Calculated properties

1. Cs₂CdS₂O₆ (space group R3̄m): MACE-MPA-0+D3(BJ) (machine-learned potential) mean atomic volume 18.3 Å^3/atom
2. ordered NaTa₀.₅Nb₀.₅O₃ (space group Cm): PBE mean atomic volume 12.7 Å^3/atom
3. GeSiN₂O (space group Cc), -1.5% isotropic strain within the (010) plane: PET-OMAD-S (machine-learned potential) mean atomic volume 12.6 Å^3/atom
4. Nb (space group Im-3m): PBEsol mean atomic volume 17.5 Å^3/atom [expt.: volume = 17.98 Å³/atom (diffraction)]
5. PtAg₃ (space group Pm3̄m): SevenNet-0 (machine-learned potential) mean atomic volume 17.3 Å^3/atom
6. K₂HgF₄ (space group I4/mmm): SevenNet-0+D3(BJ) (machine-learned potential) mean atomic volume 19.9 Å^3/atom
7. ordered NiGe₀.₂₅Si₀.₇₅ (space group Pm), -1.6% isotropic strain within the (001) plane: GFN1-xTB (tight binding) (remark: doubtful: it relaxed to a cell whose proportions differ from the given one's by over 8%) mean atomic volume 13.7 Å^3/atom
8. InBAsSb (space group R3m): PBEsol+D3(BJ) mean atomic volume 22.0 Å^3/atom